Simulation summary

Compound & Space group & System & Method & Remark & Result & measured \\
\hline
Sb$_{4}$Se$_{3}$S$_{3}$ & Pmc2$_{1}$, #26 & - & HSE06 & - & computed least direct gap 1.60 eV & Sb4Se3S3 (alloy, Pnma): band gap 1.33 eV (nanostructure, optical absorption) \\
pyrite-type MgO$_{2}$ & - & - & r2SCAN & - & computed least direct gap 4.82 eV & MgO2 (Pa-3): optical gap 4.41 eV (nanostructure, UV-Vis absorption) \\
In$_{2}$Ga$_{3}$P$_{3}$Te$_{3}$ & Cm, #8 & - & HSE06 & - & computed least direct gap 1.40 eV; computed band gap with spin-orbit coupling 1.28 eV; density 5.09 g/cm³; energy above competing phases 110 meV/atom & - \\
barium manganese oxide (BaMn$_{2}$O$_{4}$) & P2$_{1}$/m, #11 & - & HSE06 & - & computed least direct gap 3.17 eV & - \\
Mg3Se2S & Cc & - & HSE06 & - & computed least direct gap 3.81 eV; computed band gap with spin-orbit coupling 3.71 eV & - \\
indium gallium arsenide (InGa$_{3}$As$_{4}$) & P$\bar{4}$3m, #215 & - & HSE06 & - & computed least direct gap 1.00 eV; computed band gap with spin-orbit coupling 0.88 eV & In0.25Ga0.75As (alloy, F-43m): band gap 1.18 eV (film, strained on GaAs, optical measurement) \\
In$_{3}$PS$_{3}$ & Pmn2$_{1}$, #31 & - & HSE06 & - & computed least direct gap 1.78 eV & - \\
Al$_{2}$GeTe & I$\bar{4}$2d, #122 & - & HSE06 & - & computed least direct gap 1.61 eV & - \\
Zn$_{2}$SnGeN$_{4}$ & Pmn2$_{1}$, #31 & - & HSE06 & - & computed least direct gap 1.94 eV & - \\
HfTeSe4 & P2/m & - & HSE06 & - & computed least direct gap 1.13 eV & - \\
La3CoO7 & Cmcm & - & r2SCANh & - & computed least direct gap 0.73 eV; density 6.44 g/cm³; energy above competing phases 127 meV/atom & - \\
wurtzite-stannite CZGeS & - & - & HSE06 & - & computed least direct gap 1.76 eV; computed band gap with spin-orbit coupling 1.76 eV & smallest direct gap 2.38 eV (300 K, electrolyte electroreflectance), band gap 2.04 eV (orthorhombic) \\
Sr$_{4}$BiOsV$_{6}$O$_{22}$ & P1, #1 & - & HSE06 & - & computed least direct gap 1.36 eV & - \\
AgCuZnSnTe$_{4}$ & I$\bar{4}$, #82 & - & HSE06 & - & computed least direct gap 0.75 eV; computed band gap with spin-orbit coupling 0.50 eV; energy above competing phases 7 meV/atom & - \\
Ba$_{3}$MgTaNbO$_{9}$ & P3m1, #156 & - & HSE06 & - & computed least direct gap 4.73 eV; computed band gap with spin-orbit coupling 4.49 eV & - \\
SiTe & Cmc2$_{1}$, #36 & - & HSE06 & - & computed least direct gap 1.08 eV & - \\
cerium hafnium oxide (CeHf$_{3}$O$_{8}$) & P$\bar{1}$, #2 & - & HSE06 & - & computed least direct gap 4.08 eV; computed band gap with spin-orbit coupling 3.97 eV; density 9.10 g/cm³; energy above competing phases 53 meV/atom & - \\
Ag$_{2}$CdSiS$_{4}$ & I$\bar{4}$2m, #121 & - & HSE06+D3 & - & computed least direct gap 2.37 eV; computed band gap with spin-orbit coupling 2.22 eV; density 4.68 g/cm³; energy above competing phases 14 meV/atom & Ag2CdSiS4 (Pmn21): band gap 2.56 eV (powder, diffuse reflectance) \\
Be$_{2}$Ge$_{2}$As$_{3}$P & C2, #5 & - & HSE06 & - & computed least direct gap 1.71 eV & - \\
Ga3SiCN3 & Pm & - & HSE06 & - & computed least direct gap 3.87 eV & - \\
Ag$_{3}$SbTe$_{3}$ & R$\bar{3}$, #148 & - & HSE06 & - & computed least direct gap 1.14 eV & - \\
defect chalcopyrite ZnGa2Se4 & I-4 & - & r2SCAN & - & computed least direct gap 2.01 eV & band gap 2.2 eV (defect chalcopyrite, 298 K, approximate) \\
Mg3ZnS4 & P-43m & - & HSE06 & - & computed least direct gap 4.10 eV & - \\
manganese aluminum silicide (MnAl$_{2}$Si) & P2$_{1}$/c, #14 & - & r2SCAN+rVV10 & - & computed least direct gap 0.63 eV & - \\
monoclinic MoO$_{2}$ & - & treated as non-magnetic & r2SCAN0 & - & computed least direct gap 1.26 eV; density 6.62 g/cm³ & MoO2 (P21/c): density 6.47 g/cm³ (given as specific gravity) \\
Tl2ZnSiTe4 & I-42m & - & HSE06 & - & computed least direct gap 1.00 eV; computed band gap with spin-orbit coupling 0.74 eV & - \\
BaGeN$_{2}$ & Pbca, #61 & - & HSE06 & - & computed least direct gap 3.80 eV & - \\
CsRe$_{6}$Se$_{8}$I$_{3}$ & P2$_{1}$/c, #14 & - & HSE06 & - & computed least direct gap 2.00 eV & - \\
ErY3Ti4Si2O18 & P21 & - & HSE06 & 4f levels left out & computed least direct gap 5.08 eV; computed band gap with spin-orbit coupling 5.08 eV & - \\
sodium bismuth selenide (NaBiSe$_{2}$) & R$\bar{3}$m, #166 & - & HSE06 & - & computed least direct gap 1.85 eV; computed band gap with spin-orbit coupling 1.08 eV & - \\
BaZr(BO$_{3}$)$_{2}$ & R$\bar{3}$, #148 & - & HSE06 & - & computed least direct gap 6.16 eV; density 4.36 g/cm³; energy above competing phases -25 meV/atom & - \\
Ba5Si8O21 & C2/c & - & HSE06 & - & computed least direct gap 6.30 eV; computed band gap with spin-orbit coupling 6.30 eV & - \\